Calculated properties

Co3NiSiSn (P3m1, no. 156) / DFT (PBEsol) / net spin moment: 0.27 Bohr magnetons per atom
RbCuVO4 (P31c) / DFT (r2SCAN) / net spin moment: 0.14 Bohr magnetons per atom
KLiMn3O6 (C2, no. 5), at 12 GPa / HSEsol / net spin moment: 0.27 Bohr magnetons per atom
CoPt (Pm-3m) / DFT (r2SCAN) / net spin moment: 1.21 Bohr magnetons per atom; vs measured: CoPt (P4/mmm): net moment 1.2 μB/atom
perovskite-type CdVO3 / DFT (PBEsol) / net spin moment: 0.18 Bohr magnetons per atom
W6Co2Ni4B (Fd-3m, no. 227) / DFT (PBE) / net spin moment: 0.09 Bohr magnetons per atom
face-centered cubic cobalt / WC / net spin moment: 1.61 Bohr magnetons per atom; vs measured: saturation moment per atom 1.7 μB (fcc, approximate value)
GeCrTe3, nanosheet, +3.6% biaxial strain in its plane / DFT (LDA) / net spin moment: 0.60 Bohr magnetons per atom